Simulation summary

* ThPdSn (space group F-43m, cubic), La-for-Th substitution (LaTh), site fraction 1/8: DFT-r2SCAN length of lattice vector a 6.789 angstrom, ⟨d⟩ from the doped site to its 4 NNs 3.012 angstrom, relative change in mean atomic volume 0.428 %
* LaSe, (110) film, about 8 Å thick: r2SCAN+SOC density of electronic states g(E) within roughly 0.2 eV on either side of the Fermi level 0.572 states/eV per atom
* RuCo4Si10 (space group C2/m, monoclinic), Fe-for-Co substitution (FeCo) (site 1 of 2), site fraction 1/8: r2SCAN+rVV10 density of electronic states g(E) within roughly 0.4 eV on either side of the Fermi level 0.373 states/eV per atom
* Au3Ag (space group C2/m, monoclinic), neutral H interstitial defect (H(i)), 36 atoms/cell: DFT-PBEsol maximum atomic displacement in the host lattice 0.121 angstrom
* WC-type NbN (space group P-6m2, hexagonal), (11-20) face, 10.3 Å thick film: PW91 density of electronic states g(E) within roughly 0.2 eV on either side of the Fermi level 0.456 states/eV per atom
* CoNi2Si6 (space group Immm, orthorhombic), (100) face, 7.5 Å thick film: DFT (LDA) avg. NN distance rNN 2.290 angstrom, vertical distance between the film's topmost and bottommost nuclei 5.707 angstrom, shortest interatomic distance 2.242 angstrom
* PbFCl-type SrFCl, O-for-F substitution (OF), 25% O-doped: DFT-PBEsol cell spin magnetic moment 1 μ_B, highest spin moment of any atom 0.424 μ_B
* ordered Ga0.25Al0.75N (space group P3m1, trigonal): PBE0@PBE computed minimum direct band gap 5.347 eV [experiment: Ga0.25Al0.75N (alloy, P63mc): band gap = 5.2 eV (film, doped, 295 K, photoluminescence)]
* GaP, (110) face, 9.6 Å thick film: MACE-MPA-0 (machine-learned potential) surface formation energy 0.75 J/m2 [experiment: surface energy = 1.9 J/m² (zinc-blende, (110) face)]
* NaInSe2 (space group R-3m), (11-20) surface, 7.9 Å film: DFT-PBEsol ionization potential (IP) 5.46 eV
* ordered Mg0.5Zn0.5Sn2O5 (space group Amm2, orthorhombic): MACE-MPA-0 (machine-learned potential) bulk modulus B 136 GPa
* Sc3HfZr2FeTe2 (space group Pm): MACE-MPA-0 (machine-learned potential) S-wave velocity of the polycrystalline material 2.319 km s⁻¹, Debye temperature ΘD from the average sound velocity 277.0 K
* ZnSiS3 (space group Cc, monoclinic), (010) face, 22.2 Å thick film: DFT-PBE ionization potential (IP) 5.98 eV
* MoPI (space group P63mc, hexagonal), sheet, number of layers: 2: PBE+D3(BJ) cleavage energy Ecl 1.33 J/m2
* ordered InTe0.5Se0.25S0.25 (space group Cm, monoclinic): PET-MAD-S 1.6+D3(BJ) (machine-learned potential) ΔHf -0.56 eV/atom
* Ba3PbS2O10 (space group Cm, monoclinic): PW91 electron effective mass m* 1.35 m_0
* GeBi4Te7 (space group P-3m1, trigonal): rev-vdW-DF2 length of lattice vector a 4.389 angstrom, unit cell dimension c 23.99 angstrom [experiment: a = 4.352 Å (hexagonal)]
* ordered In0.2Al0.8As0.8Sb0.2 (space group Imm2, orthorhombic): DFT (LDA) length of lattice vector a 4.114 angstrom, unit-cell parameter b 4.114 angstrom, unit cell dimension c 29.09 angstrom
* BaSrMgWO6 (space group F-43m, cubic): PET-MAD-S 1.6 (machine-learned potential) arithmetic mean of the Voigt and Reuss shear moduli 87.68 GPa, Hill-averaged Young's modulus 216.0 GPa
* CaPbHfTiO6 (space group Pm, monoclinic): DFT-PBEsol (remark: doubtful: the cell and its end members may not have kept one structure) E_mix (ref. CaPbTi2O6 and CaPbHf2O6, both Pmm2) 8.456 meV per atom
* HfWO4 (space group Cmmm): DFT-PBE ΔHf -2.45 eV/atom
* cubic SrTiO3 (space group Pm-3m, cubic), Hf-for-Ti substitution (HfTi), site fraction 1/7: PBEsol0 computed largest Eg near the Fermi energy 4.175 eV, computed electronic gap between occupied and empty levels 4.175 eV [experiment: undoped SrTiO3 (Pm-3m): band gap = 3.2 eV (bulk)]
* rocksalt AgCl (space group Fm-3m, cubic), (001) face, 11.2 Å thick film: DFT-PBE conduction band minimum below the vacuum level 4.49 eV [experiment: AgCl (Fm-3m): electron affinity = 3 eV]
* Ba2ZrSnO6 (space group Fm-3m, cubic): SevenNet-l3i5 (machine-learned potential) ΔHf -2.73 eV/atom